Simulation summary

triclinic VSb2Se4 [P-1], W-on-vanadium substitution (W_V) (site 1 of 2), 1 in 4
functional: vdW-DF-C09
largest local magnetic moment (spin contribution): 2.566 Bohr magnetons

AlB2-type tantalum diboride [P6/mmm], Ce-on-Ta substitution (CeTa), 25% Ce
functional: r²SCAN+SOC
D(E) averaged from about 0.4 eV below to about 0.4 eV above EF: 0.382 states/eV per atom

orthorhombic BaIrAs2 (barium iridium arsenide) [Cmcm], (001) facet, 6.8 Å film
functional: r²SCAN
mean nearest-neighbour (NN) spacing: 2.688 Å
z_max − z_min of the slab's atomic positions: 4.685 Å
smallest interatomic separation: 2.412 Å

monoclinic Ba-Zn-Ga compound Ba8ZnGa2 [C2/m], (110) facet, 11.0 Å film
functional: PBEsol
workfunction: 2.36 eV

NbWIr3Co3 [Amm2], Zn substituting for Co (site 2 of 2), 1 in 12
functional: r²SCAN
lattice parameter along the a axis: 4.331 Å
cell length b: 5.436 Å
unit-cell parameter c: 9.195 Å
average distance from the impurity site to the 12 nearest atoms: 2.686 Å
volumetric strain based on volume per atom: 0.674 %

orthorhombic Sr2HfTe4 (strontium hafnium telluride) [Pbam], (010) facet, 13.1 Å film
functional: PBEsol
ionization potential: 4.47 eV

monoclinic Fe-Pt-Ni compound FePtNi [C2], (100) facet, 8.5 Å film
functional: vdW-DF-cx
remark: doubtful: it includes the strain energy of another functional's geometry
surface formation energy: 2.45 J m⁻²

tetragonal OsO2Cl2 [I4/mmm], two-dimensional structure, 3 layers
functional: r²SCAN+D3(BJ)
remark: doubtful
workfunction: 7.04 eV

inverse spinel NFO [Imma], neutral O monovacancy (VO) (next to 2 Fe and 2 Ni), 28-atom cell
functional: r²SCAN
total magnetic moment per cell: 46 Bohr magnetons
largest local magnetic moment (spin contribution): 4.074 Bohr magnetons

orthorhombic Ni-Ag-Sn compound Ni2AgSn [Ama2], (100) facet, 8.8 Å film
functional: LDA
D(E) averaged from about 0.2 eV below to about 0.2 eV above EF: 0.760 states/eV per atom

hexagonal WSi2 [P6222]
functional: SCAN
cell volume per atom: 13.2 Å^3/atom
expt.: WSi2 (I4/mmm): volume = 13.48 Å³/atom (diffraction)

TaPt2S2Se4 [P3m1], neutral Ta-on-Pt antisite (next to 3 S and 3 Se), 36-atom cell, from the pure elements
functional: rVV10
E_form: -0.90 eV

boron monoselenide (BSe), two-dimensional structure
functional: r²SCAN
lattice parameter along the a axis: 3.244 Å
z_max − z_min of the atomic positions: 3.582 Å

Ta2Nb4C3 [Cm], W substituting for Nb (site 4 of 4), 1 in 12
functional: r²SCAN
D(E) averaged from about 0.4 eV below to about 0.4 eV above EF: 0.330 states/eV per atom

monoclinic Al5P2As3 [C2], (100) facet, 13.3 Å film
functional: r²SCAN
ionization potential: 5.13 eV

rhombohedral perovskite lanthanum gallate
functional: r²SCAN+D3(BJ)-ATM
conduction-band effective mass: 0.49 m_0

Ti8SnGeN4O2 [Imm2]
functional: PBEsol
cell volume per atom: 11.4 Å^3/atom

tetragonal Ti5Se4 (titanium selenide) [I4/m], I-on-Se substitution (ISe), 1 in 12
functional: r²SCAN+SOC
D(E) averaged from about 0.4 eV below to about 0.4 eV above EF: 0.716 states/eV per atom

Ru7Ir5 [P3m1], Ni substituting for Ru (site 3 of 7), 14.3% Ni
functional: HSE06
D(E) averaged from about 0.4 eV below to about 0.4 eV above EF: 0.701 states/eV per atom

RbSnInCl6 [P312], (11-20) surface, 3.5 Å film
functional: MS1
EA: 3.73 eV

orthorhombic magnesium orthostannate (Mg2SnO4) [Cmc2_1]
functional: r²SCAN
cell volume per atom: 10.6 Å^3/atom

tetragonal Ti-Ta-Al compound TiTaAl4 [I-4m2]
functional: r²SCAN+D3(BJ)
D(E) averaged from about 0.4 eV below to about 0.4 eV above EF: 0.450 states/eV per atom

orthorhombic lanthanum cuprate (La2CuO4) [Cmce], Pb-on-La substitution (PbLa), 1 in 8
functional: r²SCAN
remark: doubtful: the average over energy may be far from the value at the Fermi level itself, and can even change the other way
D(E) averaged from about 0.4 eV below to about 0.4 eV above EF: 0.150 states/eV per atom

Cs2SrSn2Se4 [C2/m]
functional: revTPSS
conduction-band effective mass: 0.35 m_0

orthorhombic Ca-Pd-Cu compound Ca2Pd2Cu [Immm]
functional: PBEsol
D(E) averaged from about 0.2 eV below to about 0.2 eV above EF: 0.340 states/eV per atom
arithmetic mean of the Voigt and Reuss shear moduli: 30.53 GPa
Young's modulus (Voigt–Reuss–Hill average): 80.69 GPa
VRH Poisson's ratio: 0.322
aggregate compressional wave velocity VP: 4.432 km s⁻¹
shear sound speed (polycrystalline): 2.273 km s⁻¹

CaBiO3 [P21/c], (010) surface, 9.0 Å film
functional: HISS
EA: 3.98 eV

tetragonal CaMnFeSi2 (calcium manganese iron silicide) [I-4m2]
functional: HISS
calculated bandgap energy: 0.00 eV

reidite (zirconium orthosilicate), Zn-on-Si substitution (ZnSi), 1 in 8
functional: N12
total magnetic moment per cell: 1.999 Bohr magnetons
largest local magnetic moment (spin contribution): 0.254 Bohr magnetons

MnCo3 [I4/mmm], (100) surface, 5.2 Å film
functional: HSE06
net magnetic moment μ: 2.43 Bohr magnetons per atom

orthorhombic Ti2WCo3Ge3 (titanium tungsten cobalt germanide) [Amm2], (010) facet, 5.2 Å film
functional: HSE06
remark: doubtful: it includes the strain energy of another functional's geometry
surface formation energy: 2.02 J m⁻²

NbRu3Ge2 [P4/mmm], (110) surface, 10.6 Å film
functional: r²SCAN
surface formation energy: 1.60 J m⁻²

tetragonal La-Ni-Ag compound La2Ni2Ag [P4/mbm], (101) facet, 6.8 Å film
functional: r²SCAN
D(E) averaged from about 0.2 eV below to about 0.2 eV above EF: 0.764 states/eV per atom